Computed values

ordered Ba0.5Ca0.5Ag2Si2 [Cmmm, orthorhombic] by SCAN (remark: doubtful: it includes the strain energy of another functional's geometry) => heat of formation -0.3 eV/atom
Mg-Nb-Ag compound Mg2NbAg3 [P4/mmm, tetragonal] by r2SCAN => out-of-plane (c-axis) ρλ product 17.90 10⁻¹⁶ Ω m²
alpha-B [R-3m, rhombohedral] by PBEsol (remark: without LO-TO splitting) => ω_max(Γ) 1180 cm^-1
ZnSc2O [R3m] by MACE-MPA-0 (machine-learned potential) => heat of formation -1.6 eV/atom
In2GaAlP4 [I-4] by PBEsol => mean atomic volume 23 Å³/atom
HgBe3S2Se2 [Pmm2] by r2SCAN => unit cell dimension a 3.646 Å, b lattice parameter 3.680 Å, c 10.90 Å, ρ_calc 5.102 g cm⁻³, mean nearest-neighbor separation 2.221 Å, min. Se–1NN distance 2.223 Å
TeO2 [C2, monoclinic] by HSE06 => computed lowest direct bandgap 4.346 eV [observed: TeO2 (alpha-TeO2 (paratellurite), P41212): smallest direct gap = 3.79 eV (powder, diffuse reflectance spectroscopy)]
Ta-Pt-Al compound TaPtAl [Imma, orthorhombic] by PBEsol (remark: without LO-TO splitting) => ω_max(Γ) 519 cm^-1
tantalum vanadium nitride TaVN [P-3m1, trigonal] by OFR2 => mean atomic volume 12 Å³/atom
barium lanthanum titanium oxide BaLaTi2O5 [P4/mmm, tetragonal] by MS1 (remark: doubtful: it includes the strain energy of another functional's geometry) => heat of formation -3.1 eV/atom
Hf-Fe-Ga compound HfFeGa5 [P4/mmm, tetragonal], uniaxial strain ε = -3.6% along [100] by HSE06 => near-Fermi-level density of states (DOS, window half-width ≈ 0.2 eV) 0.236 states/eV per atom, energy relative to the unstrained structure 13.52 meV atom⁻¹, uniaxial tensile stress (negative in compression) -7.908 GPa
In3GaSe2S2 [R3m], +2% biaxial strain in the (0001) plane, other dimensions held by r2SCAN+D3(BJ) => energy relative to the unstrained structure 6.909 meV atom⁻¹, mean biaxial stress (tension positive) 1.998 GPa
chalcopyrite CdGeP2 [I-42d], +0.5% biaxial strain in the (001) plane by SCAN+rVV10 => energy relative to the unstrained structure 0.318 meV atom⁻¹, mean biaxial stress (tension positive) 0.509 GPa
CuZnAlSe3 [Cm] by LDA (remark: doubtful) => directional harmonic mean hole mass ⟨1/mh*⟩⁻¹ 0.264 mₑ
BAl2P2As [P3m1, trigonal] by r2SCAN => directional harmonic mean hole mass ⟨1/mh*⟩⁻¹ 0.322 mₑ
Ta-Mo compound TaMo [C2/m, monoclinic] by PBEsol => electron-phonon mass enhancement parameter λ 0.301, mean free path of electrons at 300 K 12.30 nm